Simulation summary

Nb2Si (space group I4/mcm), keeping the Mo2Si lattice; r2SCAN meta-GGA; basal-plane resistivity due to electron-phonon scattering at room temperature: 42.20 μΩ-cm; phonon resistivity ρ_ph parallel to c at room temperature: 21.23 μΩ-cm; dimensionless electron–phonon coupling λ_el-ph: 0.470; electron mean free path λ (300 K): 4.933 nm
CaPtAs (space group P-6m2); DFT (PBEsol); basal-plane resistivity due to electron-phonon scattering at room temperature: 19.47 μΩ-cm; phonon resistivity ρ_ph parallel to c at room temperature: 84.71 μΩ-cm; dimensionless electron–phonon coupling λ_el-ph: 0.626; electron mean free path λ (300 K): 5.343 nm [experimental value: CaPtAs (tetragonal noncentrosymmetric CaPtAs type, I41md): electron–phonon coupling constant 0.5 (ceramic, by McMillan's formula, specific heat and Tc)]
Ta2NbIn (space group P4/mmm); r2SCAN meta-GGA; basal-plane resistivity due to electron-phonon scattering at room temperature: 24.40 μΩ-cm; phonon resistivity ρ_ph parallel to c at room temperature: 45.96 μΩ-cm; dimensionless electron–phonon coupling λ_el-ph: 0.351; electron mean free path λ (300 K): 6.146 nm
V3WSi2C2 (space group P3m1), keeping the V3WAl2C2 lattice; r2SCAN meta-GGA; basal-plane resistivity due to electron-phonon scattering at room temperature: 54.92 μΩ-cm; dimensionless electron–phonon coupling λ_el-ph: 1.255; electron mean free path λ (300 K): 1.527 nm
Sc2HfAlN (space group P4/mmm); r2SCAN meta-GGA; basal-plane resistivity due to electron-phonon scattering at room temperature: 25.74 μΩ-cm; phonon resistivity ρ_ph parallel to c at room temperature: 25.40 μΩ-cm; dimensionless electron–phonon coupling λ_el-ph: 0.354; electron mean free path λ (300 K): 5.826 nm
Pt2RhCu5 (space group I4/mmm); r2SCAN meta-GGA; basal-plane resistivity due to electron-phonon scattering at room temperature: 11.72 μΩ-cm; phonon resistivity ρ_ph parallel to c at room temperature: 9.357 μΩ-cm; dimensionless electron–phonon coupling λ_el-ph: 0.280; electron mean free path λ (300 K): 8.914 nm
Y2Pt3Zn (space group R-3m); r2SCAN meta-GGA; basal-plane resistivity due to electron-phonon scattering at room temperature: 38.18 μΩ-cm; phonon resistivity ρ_ph parallel to c at room temperature: 15.06 μΩ-cm; dimensionless electron–phonon coupling λ_el-ph: 0.381; electron mean free path λ (300 K): 6.187 nm
Hf2Zr2N3 (space group I4/mmm), on the lattice of Hf2Nb2N3; r2SCAN meta-GGA; basal-plane resistivity due to electron-phonon scattering at room temperature: 40.03 μΩ-cm; phonon resistivity ρ_ph parallel to c at room temperature: 32.25 μΩ-cm; dimensionless electron–phonon coupling λ_el-ph: 0.817; electron mean free path λ (300 K): 4.208 nm
NbW4VC6 (space group P-6m2); r2SCAN meta-GGA; basal-plane resistivity due to electron-phonon scattering at room temperature: 28.34 μΩ-cm; electron mean free path λ (300 K): 4.672 nm
LuO (space group P6_3/mmc); r2SCAN meta-GGA; basal-plane resistivity due to electron-phonon scattering at room temperature: 63.19 μΩ-cm; phonon resistivity ρ_ph parallel to c at room temperature: 21.83 μΩ-cm; dimensionless electron–phonon coupling λ_el-ph: 0.770; electron mean free path λ (300 K): 3.692 nm
SrAu2Si2 (space group I4/mmm); r2SCAN meta-GGA; basal-plane resistivity due to electron-phonon scattering at room temperature: 19.53 μΩ-cm; phonon resistivity ρ_ph parallel to c at room temperature: 12.44 μΩ-cm; dimensionless electron–phonon coupling λ_el-ph: 0.474; electron mean free path λ (300 K): 9.159 nm
TaVB4 (space group P6/mmm); r2SCAN meta-GGA; basal-plane resistivity due to electron-phonon scattering at room temperature: 10.18 μΩ-cm; phonon resistivity ρ_ph parallel to c at room temperature: 12.80 μΩ-cm; dimensionless electron–phonon coupling λ_el-ph: 0.511; electron mean free path λ (300 K): 7.169 nm
LaCuSi (space group I-4m2); DFT (PBEsol); basal-plane resistivity due to electron-phonon scattering at room temperature: 86.02 μΩ-cm; phonon resistivity ρ_ph parallel to c at room temperature: 133.2 μΩ-cm; dimensionless electron–phonon coupling λ_el-ph: 0.627; electron mean free path λ (300 K): 2.194 nm
Ti2Ru (space group P4/mmm); r2SCAN meta-GGA; basal-plane resistivity due to electron-phonon scattering at room temperature: 37.64 μΩ-cm; phonon resistivity ρ_ph parallel to c at room temperature: 73.76 μΩ-cm; dimensionless electron–phonon coupling λ_el-ph: 0.853; electron mean free path λ (300 K): 3.756 nm
TiZrGe (space group P4/nmm), on the lattice of TiVGe; r2SCAN meta-GGA; basal-plane resistivity due to electron-phonon scattering at room temperature: 25.91 μΩ-cm; phonon resistivity ρ_ph parallel to c at room temperature: 24.80 μΩ-cm; dimensionless electron–phonon coupling λ_el-ph: 0.405; electron mean free path λ (300 K): 6.343 nm
Sc2ZrZn (space group P4mm); r2SCAN meta-GGA; basal-plane resistivity due to electron-phonon scattering at room temperature: 80.21 μΩ-cm; phonon resistivity ρ_ph parallel to c at room temperature: 130.2 μΩ-cm; dimensionless electron–phonon coupling λ_el-ph: 0.428; electron mean free path λ (300 K): 2.391 nm